First-principles data

- rhombohedral yttrium sulfide (space group R-3c): PET-OMAD, Reuss's bound at 300 K (on a structure that the potential relaxed and DFT didn't) Reuss bulk modulus at room temperature from a machine-learning interatomic potential 74 GPa
- orthorhombic Mn3BN (space group Cmcm): a learned potential, Reuss's bound at 300 K, on a structure that the potential relaxed and DFT didn't Reuss bulk modulus at room temperature from a machine-learning interatomic potential 184 GPa
- Cs2RbAlF6 (space group Fm-3m): a learned potential, Reuss's bound at 300 K, on a structure that the potential relaxed and DFT didn't Reuss bulk modulus at room temperature from a machine-learning interatomic potential 37.6 GPa
- gamma-lithium iron(III) oxide: a learned potential, Reuss's bound at 300 K, on a structure that the potential relaxed and DFT didn't Reuss bulk modulus at room temperature from a machine-learning interatomic potential 123.4 GPa; vs experiment: LiFeO2 (disordered rock salt, Fm-3m): bulk modulus = 152.8 GPa (300 K, synchrotron powder XRD)
- cubic AlY (space group Pm-3m): PET-OMAD, Reuss's bound at 300 K, on a structure that the potential relaxed and DFT didn't Reuss bulk modulus at room temperature from a machine-learning interatomic potential 58 GPa
- ZrAuAl (space group F-43m): PET-OMAD, Reuss's bound at 300 K (on a structure that the potential relaxed and DFT didn't) Reuss bulk modulus at room temperature from a machine-learning interatomic potential 123 GPa
- hexagonal Mo2Zr3Ge3B (space group P63/mcm): a learned potential, Reuss's bound at 300 K, on a structure that the potential relaxed and DFT didn't Reuss bulk modulus at room temperature from a machine-learning interatomic potential 176.1 GPa
- TiMoP4 (space group Cm): PET-OMAD, Reuss's bound at 300 K (on a structure that the potential relaxed and DFT didn't) Reuss bulk modulus at room temperature from a machine-learning interatomic potential 141 GPa
- YSn (space group P63/mmc): a learned potential, Reuss's bound at 300 K, on a structure that the potential relaxed and DFT didn't Reuss bulk modulus at room temperature from a machine-learning interatomic potential 62.6 GPa
- Ca4Pt7Ge6 (space group Im-3m): a learned potential, Reuss's bound at 300 K, on a structure that the potential relaxed and DFT didn't Reuss bulk modulus at room temperature from a machine-learning interatomic potential 115.2 GPa
- MgPd6SnB (space group F-43m): a learned potential, Reuss's bound at 300 K, on a structure that the potential relaxed and DFT didn't Reuss bulk modulus at room temperature from a machine-learning interatomic potential 160.4 GPa
- rhombohedral Cd14Cu3La2 (space group R-3m): a learned potential, Reuss's bound at 300 K, on a structure that the potential relaxed and DFT didn't Reuss bulk modulus at room temperature from a machine-learning interatomic potential 69.5 GPa
- hexagonal Ga3W2Hf3H (space group P63/mcm): a learned potential, Reuss's bound at 300 K, on a structure that the potential relaxed and DFT didn't Reuss bulk modulus at room temperature from a machine-learning interatomic potential 169.1 GPa
- La3Cu3Sb4 (space group I-43d): a learned potential, Reuss's bound at 300 K, on a structure that the potential relaxed and DFT didn't Reuss bulk modulus at room temperature from a machine-learning interatomic potential 77.2 GPa
- orthorhombic SnPdLa (space group Imm2): a learned potential, Reuss's bound at 300 K, on a structure that the potential relaxed and DFT didn't Reuss bulk modulus at room temperature from a machine-learning interatomic potential 83.8 GPa
- hexagonal CdAuYb (space group P-62m): PET-OMat, Reuss's bound at 300 K, on a structure that the potential relaxed and DFT didn't Reuss bulk modulus at room temperature from a machine-learning interatomic potential 52.6 GPa
- CaNbN2 (space group R-3m): PET-OMAD, Reuss's bound at 300 K (on a structure that the potential relaxed and DFT didn't) Reuss bulk modulus at room temperature from a machine-learning interatomic potential 185 GPa
- tetragonal Ir5Mg2B2As (space group P4/mbm): a learned potential, Reuss's bound at 300 K, on a structure that the potential relaxed and DFT didn't Reuss bulk modulus at room temperature from a machine-learning interatomic potential 223.1 GPa
- hexagonal TcSb (space group P63/mmc): PET-OMAD, Reuss's bound at 300 K (on a structure that the potential relaxed and DFT didn't) Reuss bulk modulus at room temperature from a machine-learning interatomic potential 151 GPa
- Pd5H4 (space group I4/m): PET-OMAD, Reuss's bound at 300 K, on a structure that the potential relaxed and DFT didn't Reuss bulk modulus at room temperature from a machine-learning interatomic potential 172.7 GPa
- AgLaC2O6 (space group R3): PET-MAD, Reuss's bound at 300 K (on a structure that the potential relaxed and DFT didn't) Reuss bulk modulus at room temperature from a machine-learning interatomic potential 37 GPa
- tetragonal Cu4AsP (space group P4/mmm): a learned potential, Reuss's bound at 300 K, on a structure that the potential relaxed and DFT didn't Reuss bulk modulus at room temperature from a machine-learning interatomic potential 115.1 GPa
- cubic TlRh6Ca4P6 (space group Im-3m): a learned potential, Reuss's bound at 300 K, on a structure that the potential relaxed and DFT didn't Reuss bulk modulus at room temperature from a machine-learning interatomic potential 88.3 GPa
- rhombohedral ZnLi4P2 (space group R3m): a learned potential, Reuss's bound at 300 K, on a structure that the potential relaxed and DFT didn't Reuss bulk modulus at room temperature from a machine-learning interatomic potential 49.9 GPa
- hexagonal NiDy2As2 (space group P63/mmc): PET-OMat, Reuss's bound at 300 K (on a structure that the potential relaxed and DFT didn't) Reuss bulk modulus at room temperature from a machine-learning interatomic potential 90 GPa
- tetragonal InPt2Mg2 (space group P4/mbm): PET-OMAD, Reuss's bound at 300 K (on a structure that the potential relaxed and DFT didn't) Reuss bulk modulus at room temperature from a machine-learning interatomic potential 87 GPa
- tetragonal Bi2Rh2Dy2Li (space group P-4m2): a learned potential, Reuss's bound at 300 K, on a structure that the potential relaxed and DFT didn't Reuss bulk modulus at room temperature from a machine-learning interatomic potential 91.8 GPa
- hexagonal ZrZnN2 (space group P63/mmc): PET-OMAD, Reuss's bound at 300 K (on a structure that the potential relaxed and DFT didn't) Reuss bulk modulus at room temperature from a machine-learning interatomic potential 160 GPa
- rhombohedral Zn9Mo (space group R3m): a learned potential, Reuss's bound at 300 K, on a structure that the potential relaxed and DFT didn't Reuss bulk modulus at room temperature from a machine-learning interatomic potential 88.5 GPa
- cubic TlSc (space group Pm-3m): PET-OMAD, Reuss's bound at 300 K (on a structure that the potential relaxed and DFT didn't) Reuss bulk modulus at room temperature from a machine-learning interatomic potential 63 GPa
- tetragonal V2NbP (space group P42/mmc): a learned potential, Reuss's bound at 300 K, on a structure that the potential relaxed and DFT didn't Reuss bulk modulus at room temperature from a machine-learning interatomic potential 190 GPa
- orthorhombic NiLuC2 (space group Amm2): a learned potential, Reuss's bound at 300 K, on a structure that the potential relaxed and DFT didn't Reuss bulk modulus at room temperature from a machine-learning interatomic potential 159.9 GPa